{"formula": "zircon-type LuVO4", "sg": "I41/amd, no. 141", "xc": "vdW-DF3-opt2", "remark": "without LO-TO splitting", "highest phonon wavenumber at q = 0 (without LO–TO splitting) [1/cm]": 900, "measured": "highest zone-centre phonon 901 cm⁻¹ (Raman)"}
{"formula": "Ta4AlC3", "sg": "P63/mmc", "xc": "AM05", "remark": "without LO-TO splitting", "highest phonon wavenumber at q = 0 (without LO–TO splitting) [1/cm]": 696, "measured": "highest zone-centre phonon 685 cm⁻¹ (α, highest Raman-active mode, E1g, Raman spectroscopy)"}
{"formula": "YLF (LiYF4)", "xc": "r2SCANh", "remark": "without LO-TO splitting", "highest phonon wavenumber at q = 0 (without LO–TO splitting) [1/cm]": 474, "measured": "highest zone-centre phonon 447 cm⁻¹ (Raman)"}
{"formula": "1T-ZrSe2", "sg": "P-3m1", "xc": "PBE0", "remark": "without LO-TO splitting", "highest phonon wavenumber at q = 0 (without LO–TO splitting) [1/cm]": 260}
{"formula": "La1 O4 V1", "sg": "P21/c, no. 14", "xc": "optB88-vdW", "remark": "without LO-TO splitting", "highest phonon wavenumber at q = 0 (without LO–TO splitting) [1/cm]": 873, "measured": "highest zone-centre phonon 881 cm⁻¹ (monazite, infrared)"}
{"formula": "Pt1 Se2", "sg": "P-3m1, no. 164", "xc": "MS2", "remark": "without LO-TO splitting", "highest phonon wavenumber at q = 0 (without LO–TO splitting) [1/cm]": 236}
{"formula": "tarapacaite (K2CrO4)", "xc": "r2SCAN, harmonic", "remark": "without LO-TO splitting", "highest phonon wavenumber at q = 0 (without LO–TO splitting) [1/cm]": 976}
{"formula": "rocksalt LaS", "sg": "Fm-3m, no. 225", "xc": "GGA-PBE", "remark": "without LO-TO splitting", "highest phonon wavenumber at q = 0 (without LO–TO splitting) [1/cm]": 252}